DFT results

We ran r2SCAN+SOC on Y₂Cu₃Si (R-3m, No. 166) and found that its volume is 16.7 Å³ per atom.
We ran DFT (LDA) on SrMg₂InSn (I4mm, No. 107) and found that its volume is 26.4 Å³ per atom.
When YFeSi (P4/nmm, No. 129) is calculated with DFT-PBEsol, the volume is 17.1 Å³ per atom.
We ran MS1 on Ba₂CN₂O (R-3m, No. 166) and found that its volume is 20.6 Å³ per atom.
We ran DFT-r2SCAN on CsLiTe (P-6m2, No. 187) and found that its volume is 37.9 Å³ per atom.
When BaGa2O4 (P21) is calculated with vdW-DF2, the volume is 17.1 Å³ per atom.
When MnPd₂In (Fm-3m, No. 225) (+1.5% biaxial strain in the (001) plane) is calculated with DFT-HSE06, the volume is 16.6 Å³ per atom.
We ran DFT-PBEsol on Zr3Sb (Pmmn) and found that its volume is 21.4 Å³ per atom.
We ran DFT (LDA) on Pb₂AlNbO₆ (Fm-3m, No. 225) and found that its volume is 11.6 Å³ per atom.
When BaSbAs (Amm2) (at 3 GPa) is calculated with DFT (LDA) (remark: doubtful), the volume is 28.5 Å³ per atom.
We ran r2SCAN+rVV10 on BaCaZnMg (F-43m, No. 216) and found that its volume is 32.2 Å³ per atom.
When Ga₂Al₃ (R-3m, No. 166) is calculated with DFT-PBEsol, the volume is 16.6 Å³ per atom.
When nine-layer rhombohedral barium ruthenate is calculated with PET-OMat-S (machine-learned potential), the volume is 14.2 Å³ per atom. As measured, it has a volume of 13.78 Å³/atom (diffraction).
When defect stannite zinc thiogallate is calculated with r2SCAN+D4, the volume is 20.4 Å³ per atom.
We ran DFT-HSE06 on AlBNP (Pmm2, No. 25) (-3% biaxial strain in the (010) plane) and found that its volume is 10.7 Å³ per atom.
When NbAgNi4 (F-43m) is calculated with DFT-r2SCAN, the volume is 12.4 Å³ per atom.